{"compound": "LiOH", "space_group": "P4/nmm, No. 129", "method": "DFT-r2SCAN", "density [g/cm³]": 1.50, "energy above competing phases [meV/atom]": -74, "expt.": "density = 1.4 g/cm³"}
{"compound": "rock-salt ZrO", "space_group": "Fm3̄m, No. 225", "method": "DFT-PBE", "formation energy [eV/atom]": -2.3}
{"compound": "Ra2FeNbO6", "space_group": "Fm-3m", "system": "neutral O vacancy, O-rich", "method": "DFT-r2SCAN", "formation energy [eV]": 3.5}
{"compound": "Cu₂La", "space_group": "P6/mmm, No. 191", "method": "DFT-r2SCAN", "density [g/cm³]": 7.13, "energy above competing phases [meV/atom]": -45, "cohesive energy [eV/atom]": 4.10, "states at Fermi level [per eV per atom]": 0.58}
{"compound": "Cs2PtAs2", "space_group": "Cmcm", "method": "r2SCAN+rVV10", "density [g/cm³]": 6.12, "energy above competing phases [meV/atom]": -22, "cohesive energy [eV/atom]": 3.41}
{"compound": "10^20.28 cm⁻³ Ga-doped germanium grown at a temperature of 840 °C", "method": "HSE (25% exact exchange in Si, 33% in Ge) defect energies with mass action", "remark": "an upper limit", "log10 of the compensating charge per cm³": 12}
{"compound": "MoSi2", "space_group": "Fddd", "method": "DFT-r2SCAN", "net magnetic moment [μB/atom]": 0.0}
{"compound": "Al2O3: α-Al2O3 with 1 Hf, 2 O and 1 H added, and 1 Al removed, in charge state +2, structure 185eae", "method": "PBEsol", "energy from the start [eV]": -1.20}
{"compound": "Li₂SiO₃", "space_group": "C222₁, No. 20", "method": "DD-RSH-CAM", "calculated band gap [eV]": 10.0}
{"compound": "LaRh3B", "space_group": "Pm-3m", "method": "DFT-r2SCAN", "density [g/cm³]": 9.86, "energy above competing phases [meV/atom]": -38, "cohesive energy [eV/atom]": 6.02, "states at Fermi level [per eV per atom]": 0.57}
{"compound": "BiNaS₂", "space_group": "R3̄m, No. 166", "method": "DFT-HSE06", "calculated least direct gap [eV]": 2.25, "expt.": "BiNaS2 (alloy, Fm-3m): band gap = 1.4 eV (nanostructure, optical absorption)"}
{"compound": "HF with trifluoroacetic acid, 270 °C, 3000 Pa", "method": "PBE-D3", "remark": "the pressure is the additive's, beside 1,000 Pa of HF", "helper's saddle energy on nitride [eV]": -0.64, "helper's share of the nitride's rate": 0.65, "helper's saddle energy on oxide [eV]": 0.03, "log10 of the selectivity for nitride": 3.18}
{"compound": "MnAg₂TeO₆", "space_group": "P3̄1c, No. 163", "method": "r2SCAN+U", "remark": "the magnetic order is undecided", "net magnetic moment [μB/atom]": 0.0}
{"compound": "K₄CaC₃N₆", "space_group": "Im3̄m, No. 229", "method": "DD-RSH-CAM", "calculated excess of the least direct gap over the band gap by DD-RSH-CAM [eV]": 0.42}
{"compound": "CuPtCo₂", "space_group": "P3̄m1, No. 164", "method": "DFT-r2SCAN", "density [g/cm³]": 12.72, "energy above competing phases [meV/atom]": 52, "cohesive energy [eV/atom]": 4.84, "states at Fermi level [per eV per atom]": 0.69}
{"compound": "SiH(NMe2)2(N1CCC1), 120 °C", "method": "B3LYP-D3(BJ)", "saddle energy on oxide [eV]": 0.11, "reaction energy on oxide [eV]": -0.81}